Computed values

formula & symmetry & system & method & remark & result & experimental value \\
\hline
ScHfZr2 & P4/mmm, tetragonal & - & HSE06 & - & wavenumber of the lowest-lying optical phonon at the Brillouin zone centre (negative if imaginary) -72.67 cm⁻¹ & - \\
Sr2HfS4 & Pbam & - & PBEsol & - & hole effective mass (harmonic mean over directions) 0.561 mₑ; G_VRH 31.26 GPa; Hill Young's modulus EH 79.35 GPa; Voigt-Reuss-Hill Poisson ratio ν_VRH 0.269; polycrystalline longitudinal elastic wave velocity vl 4.565 km s⁻¹ & - \\
SrMg5 & P6/mmm, hexagonal & at the lattice parameters of SrIn5 & rev-vdW-DF2 & - & electronic density of states near the Fermi level (within about 0.2 eV) 0.450 states/eV per atom & - \\
Rb2PdP2 & Cmcm, orthorhombic & - & HSE06 & doubtful: the k-points may have missed a band edge, or a crossing of bands & calculated electronic band gap 1.90 eV & - \\
CsZnGaF6 & P312 & - & PBEsol & - & incompressibility 37 GPa & - \\
Ba2BeAs2 & Cmc21, orthorhombic & - & r2SCAN & - & atomic volume 30.8 Å³ per atom & - \\
ordered ZrS0.5SeTe0.5 & Pm, monoclinic & - & LDA & - & electronic density of states near the Fermi level (within about 0.4 eV) 0.183 states/eV per atom & - \\
Rb3AgI4 & Cmmm, orthorhombic & - & PBEsol & - & incompressibility 10 GPa & - \\
SrCu2O2 & I41/amd, tetragonal & biaxially strained by +1% in the (001) plane & r2SCAN & - & strain along the (001) plane normal -0.670 % & - \\
copper monotelluride & R3m, rhombohedral & - & r2SCAN & - & atomic volume 21.5 Å³ per atom & CuTe (Pmmn): volume = 21.37 Å³/atom (diffraction) \\
ordered Pd4AuAl0.5In0.5 & P-1, triclinic & - & optB88-vdW & doubtful: it includes the strain energy of another functional's geometry & excess enthalpy over a mechanical mixture of C2/m Pd4AuIn and C2/m Pd4AuAl 4.686 meV per atom & - \\
Nb5Ni & Cmmm & at 20 GPa & PET-MAD-S 1.6 (machine-learned potential) & - & wavenumber of the lowest-lying optical phonon at the Brillouin zone centre (negative if imaginary) 126.7 cm⁻¹ & - \\
Ti3NbCN3 & P4/mmm, tetragonal & - & PBEsol & - & wavenumber of the lowest-lying optical phonon at the Brillouin zone centre (negative if imaginary) 226.5 cm⁻¹ & - \\
NbGa & Cmcm, orthorhombic & biaxially strained by -0.5% in the (010) plane & HSE06 & - & calculated electronic band gap 0.00 eV & - \\
RbSrMg4 & F-43m, cubic & - & WC & doubtful & electronic density of states near the Fermi level (within about 0.2 eV) 0.793 states/eV per atom & - \\
MgAgZn & P-6m2, hexagonal & - & HSE06 & - & calculated electronic band gap 0.00 eV & - \\
PbTiAlSnO6 & Pm & - & SevenNet-l3i5 (machine-learned potential) & doubtful: the cell and its end members may not have kept one structure & excess enthalpy over a mechanical mixture of Amm2 PbTi2SnO6 and Amm2 PbAl2SnO6 33.86 meV per atom & - \\
Ni2AgCuIn2 & P3m1, trigonal & - & PBEsol & - & atomic volume 14.8 Å³ per atom & - \\
ordered TiSi0.75Ge0.25 & C2/m, monoclinic & - & PBEsol+DMFT & - & maximum long-time d-shell magnetic moment in the paramagnetic phase 0.126 Bohr magnetons; instantaneous d-shell moment (maximum over sites) 1.615 Bohr magnetons; quasiparticle mass enhancement factor m*/mb 1.143 & - \\
VMo3Cu4Al4 & I4mm, tetragonal & - & vdW-DF-cx & doubtful: it includes the strain energy of another functional's geometry & ΔHf -0.15 eV/atom & - \\
B1 cadmium selenide & - & at p = 1 GPa & r2SCAN & doubtful: the average over energy may be far from the value at the Fermi level itself, and can even change the other way & electronic density of states near the Fermi level (within about 0.2 eV) 0.171 states/eV per atom; avg. Fermi velocity vF 3.178 10⁵ m/s & - \\
Pb3Sn2S5 & R-3m & - & HSE06 & - & ΔHf -0.48 eV/atom & - \\
InGaTe & P3m1, trigonal & uniaxial strain ∥ [0001]: -2% & HISS+SOC & - & atomic volume 28.1 Å³ per atom & - \\
SrCaMgPAs & Cmc21 & - & r2SCAN & - & ΔHf -1.29 eV/atom & - \\